DFT (PBE) predicts that hexagonal WPb₂ [P6₄22, no. 181] has a calculated energy gap of 0.0 eV.
When GaN (P63mc) is measured, the C33 is 381 GPa (wurtzite, single crystal, GaN substrate), the C44 is 101 GPa (wurtzite), the Poisson's ratio is 0.18 (single crystal, 298 K), the Vickers hardness is 12 GPa, the longitudinal speed of sound is 7.799 km/s (single crystal, average of measured single-crystal elastic constants) and the transverse speed of sound is 4.44 km/s (from the single-crystal elastic constants). DFT (PBE) predicts that wurtzite gallium nitride [P6₃mc, no. 186] has a C33 of 354.1 GPa, a C44 of 89.25 GPa, a Hill-averaged Poisson ratio of 0.246, an estimated Vickers hardness (empirical correlation) of 15.77 GPa, a longitudinal sound velocity v_l (polycrystalline) of 7.243 km s⁻¹ and a transverse wave speed c_T in a polycrystalline solid of 4.204 km s⁻¹.
DFT (r2SCAN) predicts that PbSiCSn [P3m1] has a heat of formation of 0.8 eV/atom.
DFT (PBE) predicts that rhombohedral InSbO₂ [R3̄m, no. 166] has an atomic volume of 17 Å³ per atom.
DFT (PBEsol) gives tetragonal Fe₂Co₃Ni₃ [P4mm, no. 99] (-3% biaxial strain in the (001) plane) a magnetization M of 1.5 Bohr magnetons per atom.
MACE-MPA-0 (machine-learned potential) gives Pt4Mn3Al [Im-3m] (remark: not the ground state) a heat of formation of -0.5 eV/atom.
DFT (PBE) gives In2Ag3Sn2 [C2/m] a density of 8.182 g/cm^3, a mean distance to the closest neighbouring atom of 2.959 Å, a unit cell dimension a of 5.912 Å, a b of 3.418 Å, a lattice parameter c of 16.00 Å and a conventional-cell β of 96.94 degrees.
DFT (r2SCAN) predicts that HgSnSTe [R3m] has an average DOS within approximately ±0.2 eV of the Fermi level of 0.392 states/eV per atom and an average v_F of 6.315 10⁵ m/s.
vdW-DF-cx gives rhombohedral ordered CdI₁.₅Cl₀.₅ [R3̄m, no. 166] (-0.8% biaxial strain in the (0001) plane) a calculated direct band gap of 1.848 eV.
DFT (PBE) predicts that hexagonal MgC₆ [P6/mmm, no. 191] (on the lattice of InC6) has an average DOS within approximately ±0.2 eV of the Fermi level of 0.099 states/eV per atom.
RPBE gives InAl3N4 [P3m1] (on the lattice of InGa3N4) a calculated energy gap of 1.4 eV.
DFT (PBEsol) predicts that tetragonal ordered Sn₀.₅Ge₀.₂₅Si₀.₂₅ [P4̄m2, no. 115] (+0.5% uniaxial strain along [110]) has an atomic volume of 28 Å³ per atom.
DFT (PBE) predicts that Zn2SeTe [P3m1] (+1.5% shear strain between [11-20] and [1-100]) (remark: without LO-TO splitting) has a highest Γ-point phonon frequency of 197 cm^-1.
MACE-MPA-0 (machine-learned potential) gives orthorhombic CrTaS₄ [Cmmm, no. 65] (+0.75% uniaxial strain along [010]) a strain energy per atom of 0.448 meV/atom and an axial stress under uniaxial loading (tensile positive) of 0.972 GPa.
PET-OMat-S (machine-learned potential) gives rhombohedral Co₃In₂Te₂ [R3̄m, no. 166] a C44 of 49.33 GPa, a Hill-averaged Poisson ratio of 0.264, a longitudinal sound velocity v_l (polycrystalline) of 3.894 km s⁻¹, a transverse wave speed c_T in a polycrystalline solid of 2.205 km s⁻¹ and an elastic-constant Debye temperature T_D of 272.8 K.
DFT (r2SCAN) gives tetragonal SrCaGaTaO₆ [I4̄, no. 82] (+1.2% biaxial strain in the (001) plane) a unit cell dimension a of 5.563 Å, a lattice parameter c of 7.851 Å, a density of 6.485 g/cm^3, a mean distance to the closest neighbouring atom of 2.087 Å, a minimum first-shell distance around O of 1.952 Å and a longest O bond length in the first coordination shell of 2.009 Å.